First-principles data

* InGaO3 in R-3, #148, at 16 GPa: GLLB-SC computed minimum direct band gap 4.539 eV [measured: InGaO3 (β-Ga2O3 type, C2/m) at ambient pressure: band gap = 3.3 eV (approximate)]
* MgHfO3 in R-3, #148: PBE lowest zone-centre optic mode frequency (negative when imaginary) 124.4 cm⁻¹
* SrYCoO4 in Cmcm, #63, Amm2 atomic arrangement with 78% mixed pairs: PW91 net magnetic moment μ 0.1 μB per atom
* MnPd in R-3m: LDA (VWN) (remark: not the ground state) density of electronic states g(E) within roughly 0.2 eV on either side of the Fermi level 0.769 states/eV per atom, Fermi velocity averaged over the Fermi surface 4.547 10⁵ m/s, spin polarization near the Fermi level -51.70 %, maximum atom-resolved spin moment 3.758 Bohr magnetons [measured: MnPd (P4/mmm): ordered moment = 4.4 μB (for Mn, neutron diffraction)]
* AuAg2In2 in Aea2, #41: PET-OMAD-S (machine-learned potential) (remark: without LO-TO splitting) ω_max(Γ) 181 cm⁻¹
* L12 Fe3Pd, ferromagnetic: r2SCAN net magnetic moment μ 2.3 μB per atom
* CaGe2O5 in P-1, #2, +1.5% uniaxial strain parallel to [010]: PBE me* 0.34 m0
* NbP in I4_1md, #109: MACE-MPA-0 (machine-learned potential) atomic volume 16 Å^3/atom
* Hf3ZrSe8 in C2/m, +1% biaxial strain in the (100) plane: PBE+D3(BJ) E_strain 1.979 meV per atom, mean in-plane stress σ∥ (positive = tensile) 1.333 GPa
* CsLi7Fe2O6 in C2/m, #12: PBE+U maximum atom-resolved spin moment 3.650 Bohr magnetons
* IrCo2Ni in P-6m2, #187: PET-OMat-S (machine-learned potential) C44 85.28 GPa, ν_VRH 0.281, longitudinal sound velocity vl (polycrystalline) 5.198 km/s, shear sound speed (polycrystalline) 2.871 km/s, Debye temperature from elastic constants 415.0 K
* WC-type NbN, at 9 GPa: PBE density of electronic states g(E) within roughly 0.2 eV on either side of the Fermi level 0.115 states/eV per atom
* Ge2STe in Pmmn: PET-MAD-S 1.6 (machine-learned potential) atomic volume 25 Å^3/atom
* WNbCrN3 in R32, #155: SevenNet-l3i5 (machine-learned potential) C44 54.18 GPa, ν_VRH 0.351, longitudinal sound velocity vl (polycrystalline) 6.077 km/s, shear sound speed (polycrystalline) 2.911 km/s, Debye temperature from elastic constants 452.2 K
* TiCoNiGa in P4mm, on the lattice of TiCoNiAl: r2SCAN computed Eg 0.0 eV
* Ga2CS in P3m1, +3.6% biaxial strain in the (10-10) plane, other dimensions held: LDA E_strain 25.38 meV per atom, mean in-plane stress σ∥ (positive = tensile) 6.571 GPa
* GaInNAs in P3m1: PBEsol atomic volume 19 Å^3/atom
* In3PAs2 in P3m1, #156: PET-MAD-S 1.6+D3(BJ) (machine-learned potential) B0 61 GPa
* Sn2Al in I4/mmm, -1.5% uniaxial strain along [110]: PBE (remark: doubtful) E_strain -1.384 meV per atom
* CuAl5 in P-3m1, -3% uniaxial strain along [0001]: r2SCAN lowest zone-centre optic mode frequency (negative when imaginary) 32.60 cm⁻¹
* CdInAlO4 in R3m, #160: MACE-MPA-0 (machine-learned potential) (remark: without LO-TO splitting) ω_max(Γ) 635 cm⁻¹
* Os2Al3 in I4/mmm: PET-MAD-S 1.6 (machine-learned potential) E_f -0.6 eV per atom
* Ba3LaAs2 in Immm, #71: PBE atomic volume 36 Å^3/atom
* tetragonal SrTiO3 in I4/mcm, -3% biaxial strain in the (001) plane: rigid-ion Morse (force field) (remark: doubtful) atomic volume 12 Å^3/atom [measured: unstrained SrTiO3 (I4/mcm): volume = 11.84 Å³/atom (diffraction)]
* cubic CsPbBr3, +2.4% uniaxial strain parallel to [110]: PBEsol atomic volume 41 Å^3/atom [measured: unstrained CsPbBr3 (Pm-3m): volume = 40.45 Å³/atom (diffraction)]
* Ti2CN in Cmmm, #65: r2SCAN atomic volume 10 Å^3/atom
* NbMoC2 in Pmm2, #25, +0.5% (001) biaxial strain: r2SCAN longest C–X distance (X = first-shell neighbor) 2.274 Å, εzz (z normal to the (001) plane) -0.333 %
* ZrF4 in P2/c, #13: rev-vdW-DF2 (remark: doubtful: it relaxed to a cell whose proportions differ from the given one's by over 8%) E_f -3.8 eV per atom [measured: ZrF4 (C2/c): formation enthalpy = -1912.5 kJ/mol (298 K)]
* PbO, sheet: r2SCAN computed Eg 3.2 eV
* PtSn3S5Se3 in Pm, #6: optB88-vdW directional harmonic mean hole mass ⟨1/mh*⟩⁻¹ 0.549 m0
* PbCdS2 in P3m1, #156: mBJ (remark: doubtful) directional harmonic mean hole mass ⟨1/mh*⟩⁻¹ 0.927 m0
* MoC in P6_3/mmc, #194: PET-OMAD-S (machine-learned potential) atomic volume 12 Å^3/atom